Computed values

CB₄Cl₆O in R3m, pressure: 3 GPa
functional: r²SCAN+D3(BJ)
volume per atom: 18.1 Å^3/atom
measured: CB4Cl6O (R3m) at ambient pressure: volume 22.69 Å³/atom (292 K, diffraction)

WCoRu in Imm2
functional: DFT-PBEsol
volume per atom: 13.1 Å^3/atom

HgZn₂Se₂Te in Cm
functional: DFT (r2SCAN)
volume per atom: 26.7 Å^3/atom

Pt₄MoV in Pmmm
functional: HISS
volume per atom: 14.4 Å^3/atom

GaMg₂AgO₄ in I4̄2m
functional: hybrid DFT (HSE06)
volume per atom: 12.7 Å^3/atom

SnZnCu₂S₃Se in P1
functional: DFT (r2SCAN)
volume per atom: 20.6 Å^3/atom

CaK₂Cl₄ in C2/m, (010) in-plane biaxial strain of +2%
functional: DFT (LDA)
volume per atom: 26.4 Å^3/atom

cubic perovskite MoBaO₃
functional: WC
volume per atom: 13.0 Å^3/atom